C4H8N2OS in P21/c by rVV10 -> V/N 9.6 Å3/atom; vs lab value: volume = 10.29 Å³/atom (298 K, diffraction)
MnP-type iridium monosilicide, +0.5% biaxial strain in the (001) plane by DFT-PBEsol -> V/N 14.1 Å3/atom; vs lab value: unstrained IrSi (Pnma): volume = 13.99 Å³/atom (diffraction)
AlIn3NAs3 in P3m1 by DFT-HSE06 -> V/N 23.5 Å3/atom
intermetallic Fe3Ir in P63/mmc, +1.5% biaxial strain in the (0001) plane by DFT-r2SCAN -> V/N 11.3 Å3/atom
Hg2CuTi-type GaFeTi2 by DFT-PBEsol -> V/N 13.5 Å3/atom
PtSc2SnO6 (platinum scandium tin oxide) in R3 by DFT-r2SCAN -> V/N 12.2 Å3/atom
intermetallic TiMoCo6 in P-6m2, -3% biaxial strain in the (0001) plane by DFT-PBEsol -> V/N 10.6 Å3/atom
copper carbodiimide (CuCN2) in R-3m, -3% uniaxial strain along [0001] by TM -> V/N 10.0 Å3/atom; vs lab value: unstrained CuCN2 (Cmcm): volume = 10.86 Å³/atom (diffraction)